Computed values

SrLaCo in Cmcm by vdW-DF -> volume 32 Å3/atom
wurtzite-derived BeSiN2 by HSE -> volume 8 Å3/atom; vs experiment: volume = 8.36 Å³/atom (diffraction)
CsKCdO2 in C2/m by GGA-PBEsol -> volume 21 Å3/atom
tantalum molybdenum tungsten sulfide (Ta2MoWS8) in P1, No. 1 by HSE06+D3(BJ) -> volume 17 Å3/atom
LaF2Cl in R-3m, No. 166 by rVV10 -> volume 19 Å3/atom
Hf2ThO3I6 in Cm, No. 8 by MACE-MPA-0+D3(BJ) (machine-learned potential) -> volume 25 Å3/atom
magnesium sulfide (MgS2) in R-3m, No. 166 by r²SCAN -> volume 21 Å3/atom
SnGe4Se4Te in R3m, No. 160 by HSE -> volume 25 Å3/atom
ScNb4Cu intermetallic in P4/mmm, No. 123 by rVV10 -> volume 18 Å3/atom
HfRu2Ti intermetallic in P4/mmm, No. 123 by rSCAN -> volume 16 Å3/atom
cobalt hafnium silicide (Co2HfSi2) in I4/mmm, No. 139 by HSE12s -> volume 13 Å3/atom
Pd9InSb2 in P-3m1 by GGA-PBEsol -> volume 16 Å3/atom
K2TlAsCl6 in R3, No. 146, biaxially strained by +1.6% in the (11-20) plane by optB88-vdW -> volume 32 Å3/atom
strontium magnesium zirconium oxide (SrMg2Zr2O7) in Imm2, No. 44 by r²SCAN -> volume 13 Å3/atom
MoAu2Ag intermetallic in P4/mmm, No. 123 by r²SCAN -> volume 17 Å3/atom
V2Ni4Al3Ga3 intermetallic in I4/mmm, No. 139 by PET-OMat-S (machine-learned potential) -> volume 13 Å3/atom
ZrNb3C3 in R3m, at 3 GPa by PET-OMat-S (machine-learned potential) -> volume 13 Å3/atom
beryllium lead sulfide (BePb3S4) in I-42m, No. 121 by GGA-PBEsol -> volume 28 Å3/atom
delafossite CuGaO2 in R-3m by r²SCAN -> volume 11 Å3/atom; vs experiment: volume = 11.32 Å³/atom (diffraction)
stannite Cu2HgSiTe4 in I-42m, No. 121, +1.6% [100] uniaxial strain by LDA -> volume 27 Å3/atom
magnesium cadmium sulfide (MgCdS2) in Cm, No. 8 by GGA-PBEsol -> volume 24 Å3/atom
magnesium tin oxide (Mg6SnO8) in Fm-3m, No. 225 by MS1 -> volume 10 Å3/atom
indium gallium aluminum antimonide (InGa3Al2Sb6) in Pmm2, No. 25 by GGA-PBEsol -> volume 30 Å3/atom
gold silver fluoride (AuAgF6) in R-3, No. 148 by r²SCAN -> volume 17 Å3/atom
RhIn2 intermetallic in I4/mcm, No. 140 by BEEF-vdW -> volume 21 Å3/atom
scheelite-type CaMoO4 in I41/a by r²SCAN -> volume 13 Å3/atom; vs experiment: volume = 12.99 Å³/atom (298 K, diffraction)
titanium molybdenum germanide (TiMoGe4) in F222, No. 22 by PET-OMAD-S (machine-learned potential) -> volume 15 Å3/atom
manganese gallium germanide (MnGaGe) in P4/nmm, No. 129 by HSE -> volume 17 Å3/atom
Mg2Cd2STe3 in Cm, No. 8, biaxially strained by -2.4% in the (001) plane by BEEF-vdW -> volume 32 Å3/atom
PdNiSn4 in P4/mmm by PET-OMat-S (machine-learned potential) -> volume 22 Å3/atom
ZnAl4P4S in R3m, No. 160 by GGA-PBEsol -> volume 20 Å3/atom
MgSb2F8 in C2/m, No. 12 by rVV10 -> volume 14 Å3/atom